Computed values

InGaPSb [Pmm2], (100) surface, 10.5 Å film by PET-OMAD-S (machine-learned potential) → surface formation energy 0.44 J m-2
HfTi2C [Cmmm, no. 65] by PET-MAD-S 1.6 (machine-learned potential) → Voigt–Reuss–Hill shear modulus 90.69 GPa, VRH Young's modulus 223.2 GPa, Voigt-Reuss-Hill Poisson ratio ν_VRH 0.230, vL (polycrystal) 5.773 km/s, isotropic aggregate VS 3.417 km/s, θD^el 453.9 K
AgF2 [Pbcn, no. 60], (0 1 0) slab, t_film = 10.6 Å by DFT-r2SCAN → calculated Eg 0.00 eV [experimental value: bulk AgF2 (alpha-AgF2, Pbca): band gap 2.2 eV (ceramic, spectroscopic ellipsometry)]
spinel Ni2GeO4, Cr dopant on a Ge site, 1/4 substitution by r2SCAN0 → calculated maximum bandgap in the neighbourhood of the Fermi energy 3.911 eV, calculated occupied-unoccupied gap 3.911 eV, M_tot per cell 18 μ_B, maximum local spin moment 1.845 μ_B
hexagonal InGaO3 [P63/mmc], Mo substituting for Ga, 1 in 6 by DFT-PBEsol (remark: doubtful: the moment doesn't fit the electron count, so bands are partly filled on this k-mesh) → M_tot per cell 2.438 μ_B, maximum local spin moment 1.247 μ_B
TiPt2Al [P4/mmm, no. 123], neutral Al-site vacancy, 32-atom host supercell, chemical potentials taken from the elemental phases by r2SCAN+SOC (remark: doubtful: it includes the strain energy of another functional's geometry) → defect formation enthalpy ΔHf 1.15 eV
ordered Hf1.5Zr0.5N [C2/m, no. 12], neutral Zr-site vacancy, 36-atom supercell by rev-vdW-DF2 → density of electronic states g(E) within roughly 0.4 eV on either side of the Fermi level 0.673 states/eV per atom
Hf2Nb3C2N3 [C2/m, no. 12], (1 0 0) slab, t_film = 4.6 Å by DFT-PBEsol → surface formation energy 3.97 J m-2
Sn6S2SeTe3 [C2/m, no. 12], (0 1 0) slab, t_film = 6.4 Å by DFT-r2SCAN → mean nearest-neighbour distance 2.853 angstrom, geometric slab thickness excluding atomic radii 4.466 angstrom, shortest interatomic distance d_min 2.626 angstrom
Pd2AgCuIn [R3m, no. 160] by DFT-HSE06 → density of electronic states g(E) within roughly 0.2 eV on either side of the Fermi level 0.303 states/eV per atom
Sc3SiSe2 [C2/c, no. 15], (0 1 0) slab, t_film = 17.2 Å by DFT-PBEsol → work function φ 3.87 eV
ordered ZnS0.5Se0.5 [Cm, no. 8] by DFT-HSE06 → calculated maximum bandgap in the neighbourhood of the Fermi energy 2.546 eV, calculated occupied-unoccupied gap 2.546 eV
D019 Fe3Ga, Cu dopant on a Fe site, 1/18 substitution by DFT-PBEsol → a 5.093 angstrom, unit-cell parameter c 4.120 angstrom, mean distance between the dopant and its 12 nearest neighbours 2.545 angstrom, change in average atomic volume 0.308 %
ZrTi2SnSe8, neutral Se-site vacancy (next to 1 Sn and 2 Ti) in a sheet, 24-atom supercell by DFT-r2SCAN (remark: doubtful) → electron affinity χ 5.30 eV
Y2Pt3AuAl4 [P-4m2, no. 115], Ni dopant on a Pt site (4-fold site), 1/12 substitution by DFT-r2SCAN → substitution energy E_sub 1.40 eV
PdAgO2 [C2/m], neutral O vacancy (3-fold site), 24-atom cell by DFT-r2SCAN → average outward displacement of the defect's nearest neighbors -0.227 angstrom, largest atomic shift in the host crystal 0.538 angstrom
ScTaS4 [P2/m, no. 10] by vdW-DF → formation energy per atom -1.60 eV atom⁻¹
Lu2Ni2In [P4/mbm], (100) surface, 3.6 Å film by HISS+SOC (remark: doubtful) → work function φ 3.05 eV
YRu2 [P6_3/mmc, no. 194], (10-10) slab, t_film = 13.5 Å by DFT-HSE06 → calculated Eg 0.00 eV [experimental value: bulk YRu2 (C14, P63/mmc): band gap 0 eV (a metal, no gap)]
Ga3AlN2P2 [R3m], (11-20) surface, 3.5 Å film by r2SCAN+SOC → ionization potential (IP) 5.99 eV
half-Heusler NaCdAs, (1 1 0) slab, t_film = 9.2 Å by DFT (LDA) → surface formation energy 0.53 J m-2
RhMn3Te8, sheet by HISS → maximum local spin moment 3.861 μ_B
Mn2Fe2PdNi3 [P4/mmm] by DFT-r2SCAN → total magnetic moment per atom 2.05 μB/atom
Ag5Al3 [R3m], (11-20) surface, 5.8 Å film by DFT-HSE06 → work function φ 4.03 eV